Calculated properties

crystal, symmetry, system, functional, remark, cell volume per atom [Å^3/atom], measured
Al3AsTe2, No. 12, -, GGA-PBEsol, -, 22, -
KAg3SnSe4, No. 215, -, GGA-PBEsol, -, 31, -
BaSnF6, No. 166, +1% uniaxial strain along [11-20], SevenNet-0 (machine-learned potential), -, 16, -
Cs3Au2I, No. 71, -, HSE, -, 55, -
CaPd2Ga3, P6/mmm, -, LDA, -, 17, -
Na4Cd2S2TeSe, No. 8, -, PET-OMat-S (machine-learned potential), -, 26, -
MgNbCo2, No. 123, -, r²SCAN-L, -, 14, -
Pt2In, No. 2, -, r²SCAN, -, 17, -
LaMgNi2Ga2, P-3m1, at 6 GPa, PET-OMat-S (machine-learned potential), -, 17, -
SrMgAu2Al2, P-3m1, -, optPBE-vdW, -, 22, -
WMoS3Se, P3m1, +2.4% uniaxial strain along [0001], r²SCAN+D3(BJ), -, 19, -
CdZnSe2, Pmc21, -, LDA, -, 24, -
ZrMoS3Te, No. 156, at 4 GPa, SCAN+rVV10, doubtful, 20, -
BaSrBiSbO6, No. 8, -, r²SCAN+D4, -, 15, -
SrCu3, No. 166, -, HSE, -, 21, -
RbNa2P, Fm-3m, -, MACE-MPA-0 (machine-learned potential), -, 25, -
V2Pd, No. 129, at 2 GPa, MS-B86bl, -, 14, -
BeSe, No. 129, -, HSE06+D3, -, 19, -
K2PdSe2, No. 71, -, GGA-PBEsol, -, 26, -
PtCuAg2, No. 99, -, MACE-MPA-0 (machine-learned potential), -, 16, -
D019 Fe3Ga, -, +1.6% uniaxial strain along [0001], r²SCAN, -, 12, unstrained Fe3Ga (Pm-3m): volume = 12.67 Å³/atom (diffraction)
AlB2P3, P3m1, at 4 GPa, SOGGA, -, 14, -
C6H4ClNO2, P1, at 3 GPa, rVV10, -, 10, "C6H4ClNO2 (P1) at ambient pressure: volume = 11.08 Å³/atom (90 K, diffraction)"
Sc3MgAg2, No. 123, -, HISS, -, 21, -
MgHfPtZn, F-43m, +0.75% biaxial strain in the (001) plane, MACE-MPA-0 (machine-learned potential), -, 17, -
K4AuHCl2, No. 10, -, PBEsol+D3, -, 30, -
W2Mo2Te7Se, No. 6, -, r²SCAN+rVV10, -, 25, -
Al2CO, P-4m2, -, r²SCAN, -, 11, -
Rb2CaThSe4, No. 10, -, r²SCAN+D3(BJ)+SOC, -, 32, -
V2AlC MAX phase, P63/mmc, -, optB88-vdW, -, 12, -
Y3TeS2, P-3m1, -, PET-OMat-S (machine-learned potential), -, 24, -
tetragonal TaNi3, -, -, r²SCAN+SOC, -, 12, volume = 12.26 Å³/atom (diffraction)